Computed values

DFT-PBEsol predicts that magnesium cadmium zinc selenide (MgCd2ZnSe4) (space group P1) has an electron effective mass of 0.09 mₑ.
PBEsol+D3 gives delafossite copper indium oxide (space group R-3m) (+1.6% equibiaxial strain in (11-20)) (remark: without LO-TO splitting) a highest optical phonon frequency at Γ of 627 cm⁻¹. In experiments on unstrained CuInO2 (3-layer polytype, R-3m), the highest zone-centre phonon is 678 cm⁻¹ (powder, Raman).
PET-OMAD-S (machine-learned potential) gives Hg6ZnSeTe6 (space group R3m) (+1% equibiaxial strain in (0001)) a volume per atom of 33 Å^3/atom.
DFT-r2SCAN gives hafnium titanium nitride (Hf2Ti3N5) (space group C2/m) (+2% equibiaxial strain in (001)) an a-axis length of 9.956 Å, a b-axis length of 4.461 Å, a lattice parameter c of 6.923 Å, a ρ_calc of 8.844 g/cm^3, a mean nearest-neighbor separation of 2.147 Å and a minimum distance from N to its nearest neighbors of 2.124 Å.
SevenNet-l3i5 (machine-learned potential) gives C7Si5 (space group P3m1) (remark: without LO-TO splitting) a highest optical phonon frequency at Γ of 1148 cm⁻¹.
PBE+D3(BJ) gives WS3 (tungsten trisulfide) (space group P-42_1m) an energy relative to the P4/nmm phase of -115.1 meV atom⁻¹.
PBE+D3(BJ) gives VSe2 (vanadium diselenide) (space group P-3m1) (remark: not the ground state) an elastic tensor component C12 of 12.35 GPa, an elastic tensor component C13 of 15.24 GPa, an elastic tensor component C33 of 47.81 GPa, an elastic tensor component C44 of 23.99 GPa, a largest local spin magnetic moment μ_spin of 0.472 μB and a Poisson's ratio (Voigt–Reuss–Hill average) of 0.163.
DFT-PBE predicts that ZnTiCS (space group R3m) has a volume per atom of 17 Å^3/atom.
DFT-PBEsol gives CaMg4Sc intermetallic (space group P-6m2) (at the lattice parameters of CaMg4Yb) (remark: doubtful) an average DOS within approximately ±0.4 eV of the Fermi level of 0.982 states/eV per atom.
rVV10 gives WMo3Se2Te6 (space group Imm2) (applied [001]–[100] shear of +1.5%) a mean nearest-neighbor separation of 2.699 Å, a minimum distance from W to its nearest neighbors of 2.752 Å and a maximum first-shell W–neighbour separation r_max of 2.763 Å.
PW91 predicts that beta-FeB (space group Pnma) (spins alternating (010) planes) has a total magnetic moment per atom of 0.0 μB per atom. When FeB (Pnma) is measured, the saturation moment per atom is 0.549 μB (powder, magnetometry).
rev-vdW-DF2 gives hafnium zirconium tantalum selenide (HfZr2TaSe8) (space group C2/m) (applied [001]–[010] shear of +1.2%) (remark: doubtful) an average DOS within approximately ±0.4 eV of the Fermi level of 0.280 states/eV per atom.
DFT-PBE gives Hf3Si3N8 (space group R-3m) (at the lattice parameters of Ge3Si3N8) a mean nearest-neighbor separation of 1.794 Å and a ⟨d_NN⟩ (Hf site, 6-fold coordination) of 2.062 Å.
Stillinger-Weber (force field) gives Zn4S3Te (space group P3m1) an elastic tensor component C44 of 25.90 GPa, a Poisson's ratio (Voigt–Reuss–Hill average) of 0.349, a polycrystalline P-wave velocity of 5.842 km s⁻¹, a polycrystalline shear wave velocity of 2.812 km s⁻¹ and a Debye temperature (elastic) of 334.9 K.
GLLB-SC gives GaAlO3 (space group P21) (+1.5% uniaxial strain along [100], other dimensions held) an electron effective mass of 0.47 mₑ.
PET-OMat-S (machine-learned potential) predicts that Pd2Si (palladium silicide) (space group I4/mmm) (remark: doubtful; without LO-TO splitting) has a highest optical phonon frequency at Γ of 307 cm⁻¹.
DFT-PBEsol gives Cd4TeSSe2 (space group P3m1) (+3% equibiaxial strain in (0001)) a volume per atom of 29 Å^3/atom.
PET-OMAD-S (machine-learned potential) gives Ti3SiO8 (space group Pm) a volume per atom of 15 Å^3/atom.
rev-vdW-DF2 gives Hf3SSe5 (space group R3) (+1% equibiaxial strain in (0001)) a harmonic mean of the directional hole effective masses of 0.497 mₑ, an E(ε) − E(0) of 2.005 meV atom⁻¹ and an average in-plane stress (σ_xx + σ_yy)/2 (tensile > 0) of 1.361 GPa.
DFT-PBEsol gives WRu intermetallic (space group R-3m) an a-axis length of 2.752 Å, a lattice parameter c of 13.35 Å, a ρ_calc of 16.21 g/cm^3 and a mean nearest-neighbor separation of 2.734 Å.
GLLB-SC predicts that indium aluminum nitride (InAl2N3) (space group Cmc2_1) (+2% biaxial strain in (001), no Poisson relaxation) has an electron effective mass of 0.27 mₑ.
DFT-r2SCAN predicts that iron cobalt silicide (FeCoSi4) (space group P4/mmm) has an average DOS within approximately ±0.4 eV of the Fermi level of 0.558 states/eV per atom and a total-energy difference E − E(ordered R-3m) of 4.295 meV atom⁻¹.
MACE-MPA-0 (machine-learned potential) gives cobalt titanium silicide (Co3Ti2Si4) (space group P-3m1) a heat of formation of -0.4 eV per atom.
SevenNet-0 (machine-learned potential) predicts that molybdenum tungsten aluminum nitride (MoWAl2N4) (space group P3m1) (uniaxial [0001] strain of +1.5%) has a volume per atom of 12 Å^3/atom.